InGaP2 (P3m1) by PET-OMat-S (machine-learned potential) => volume 24 Å³/atom
wurtzite CdO by MACE-MPA-0 (machine-learned potential) => volume 17 Å³/atom; vs experimental value: CdO (Fm-3m): volume = 12.95 Å³/atom (diffraction)
SrBaTi2O6 (P4/mmm), under biaxial strain of -2% in the (001) plane by rigid-ion Morse (force field) => volume 12 Å³/atom
Al3NP2 (P3m1) by revPBE => volume 17 Å³/atom
Ta3VS10 (Pmm2) by PET-MAD-S 1.6 (machine-learned potential) => volume 22 Å³/atom
Zn2NiO3 (P-3m1) by rigid-ion Morse (force field) => volume 9 Å³/atom
HfPtS4 (P2/m), -3.6% biaxial strain in the (100) plane by optB88-vdW => volume 20 Å³/atom
LiMg2 (P63/mmc), uniaxial strain ε = -1% along [0001] by MEAM (force field) => volume 22 Å³/atom
NbMo (Pm-3m) by GGA-PBEsol => volume 16 Å³/atom
RbAgS (P4/nmm) by RPBE => volume 29 Å³/atom
Sn2CGe (P3m1) by SCAN => volume 22 Å³/atom
RuIrSi4 (R-3m) by GGA-PBEsol => volume 15 Å³/atom